Calculated properties

PBE0 gives monoclinic MgCdZn<sub>2</sub>O<sub>4</sub> (C2, monoclinic) (C2 atomic arrangement) a calculated band-gap energy of 3.23 eV.
hybrid DFT (HSE06) predicts that rhombohedral SiSn (R3m, rhombohedral) has a calculated band-gap energy of 0.99 eV.
hybrid DFT (HSE06) predicts that CuAu-ordered Ga<sub>2</sub>PAs has a calculated band-gap energy of 1.90 eV. In the lab, Ga2PAs (alloy, F-43m) shows a band gap of 2.0 eV (300 K).
rVV10 gives tetragonal TiNbN<sub>2</sub> (P4/mmm, tetragonal) (uniaxial strain ∥ [100]: -1%) a calculated band-gap energy of 0.00 eV.
DFT (LDA) gives calcite-type iron borate (opposite spins on successive (0001) layers) a calculated band-gap energy of 0.47 eV.
DFT (LDA) gives trigonal TiSn<sub>2</sub>S<sub>6</sub> (P-3m1, trigonal) ((0001) biaxial strain, ε<sub>∥</sub> = +2.4%, ε<sub>⊥</sub> = 0) a calculated band-gap energy of 0.30 eV.
HSE06@PBE predicts that CaSnO3 (R-3) has a calculated band-gap energy of 4.72 eV. In experiments on it, the band gap is 4.4 eV (powder, optical absorption).
hybrid DFT (HSE06) gives alpha-aluminum arsenate a calculated band-gap energy of 5.67 eV.
GW (G0W0@PBEsol) predicts that trigonal Al<sub>4</sub>Te<sub>2</sub>SeS (P3m1, trigonal) (at 4 GPa) has a calculated band-gap energy of 1.19 eV.
hybrid DFT (HSE06) predicts that tetragonal LaLuTi<sub>2</sub>O<sub>6</sub> (I-42m, tetragonal) has a calculated band-gap energy of 0.00 eV.
DFT (LDA) gives PbMg2I6 (R3m) (-2.4% uniaxial strain along [0001], other dimensions held) a calculated band-gap energy of 2.26 eV.
TASK gives tetragonal Hf<sub>2</sub>ZrTiO<sub>8</sub> (I-42m, tetragonal) a calculated band-gap energy of 4.25 eV.
PBE0@PBE predicts that cubic Ba<sub>2</sub>SbPO<sub>6</sub> (Fm-3m, cubic) has a calculated band-gap energy of 3.54 eV.
SCAN predicts that tetragonal CeRh<sub>2</sub>P<sub>2</sub> (P4/nmm, tetragonal) has a calculated band-gap energy of 0.00 eV.
PBE0 predicts that NaY2CuS4 (Cmcm) has a calculated band-gap energy of 2.55 eV.
rev-vdW-DF2 gives trigonal Pt<sub>3</sub>TeSe<sub>5</sub> (P31m, trigonal) (ε = +3% along [11-20], all other strain components zero) a calculated band-gap energy of 0.00 eV.
HSE06@PBE predicts that SnGe2SeTe2 (P3m1) has a calculated band-gap energy of 0.51 eV.
MS2 predicts that wurtzite aluminum arsenide (P6<sub>3</sub>mc, hexagonal) (biaxially strained by -3% in the (10-10) plane) has a calculated band-gap energy of 1.65 eV. Experimentally, unstrained AlAs (sphalerite, F-43m) has a band gap of 2.23 eV (298 K).
hybrid DFT (HSE06) predicts that LaSc2AlO6 (Pmn21) has a calculated band-gap energy of 5.36 eV.
PBEsol+U gives tetragonal KLaTi<sub>2</sub>O<sub>6</sub> (I-42m, tetragonal) (ε = +2% along [001], all other strain components zero) a calculated band-gap energy of 2.27 eV.
GW (G0W0@PBE) predicts that orthorhombic Sc<sub>2</sub>InAlN<sub>4</sub> (Cmmm, orthorhombic) has a calculated band-gap energy of 1.79 eV.
DFT (LDA) gives rhombohedral Si<sub>7</sub>C<sub>4</sub>Ge<sub>3</sub> (R3m, rhombohedral) (at 1 GPa) a calculated band-gap energy of 0.00 eV.
DFT (r2SCAN) predicts that orthorhombic Ta<sub>3</sub>W<sub>2</sub>C<sub>5</sub> (Immm, orthorhombic) (biaxially strained by +0.5% in the (001) plane) has a calculated band-gap energy of 0.00 eV.
PBE0 predicts that cubic sodium oxide (Pn-3m, cubic) (same cell size and shape as Ag<sub>2</sub>O) has a calculated band-gap energy of 2.76 eV.
HSE06@PBE gives monoclinic BaGa<sub>2</sub>As<sub>2</sub> (P2<sub>1</sub>/c, monoclinic) (biaxially strained by -1.5% in the (010) plane) a calculated band-gap energy of 1.74 eV.
optB88-vdW gives hexagonal scandium nitride (P6<sub>3</sub>/mmc, hexagonal) (biaxially strained by +1.5% in the (0001) plane) a calculated band-gap energy of 0.49 eV. When unstrained ScN (Fm-3m) is measured, the band gap is 0.9 eV.
DFT (PBEsol) gives orthorhombic lead iron tantalate (Pmm2, orthorhombic) (biaxially strained by +2% in the (010) plane) (remark: not the ground state) a calculated band-gap energy of 0.00 eV.
LDA+U gives trirutile Cr<sub>2</sub>TeO<sub>6</sub> (biaxially strained by +1.5% in the (001) plane) (remark: not the ground state) a calculated band-gap energy of 1.04 eV.
DFT (PBE) gives tetragonal Hf<sub>2</sub>GeSiTe<sub>2</sub> (P-4m2, tetragonal) (biaxially strained by +2% in the (001) plane) a calculated band-gap energy of 0.00 eV.
DFT (PBEsol) gives C49 titanium digermanide a calculated band-gap energy of 0.00 eV. In the lab, TiGe2 (Fddd) shows a band gap of 0 eV (metallic, no gap).
PBE0@PBE predicts that monoclinic Sn<sub>3</sub>GeO<sub>4</sub> (C2/m, monoclinic) (at 6 GPa) has a calculated band-gap energy of 2.62 eV.
DFT (PBE) gives rhombohedral In<sub>2</sub>Al<sub>5</sub>As<sub>5</sub>Sb<sub>2</sub> (R3m, rhombohedral) (biaxially strained by -1% in the (0001) plane) a calculated band-gap energy of 0.30 eV.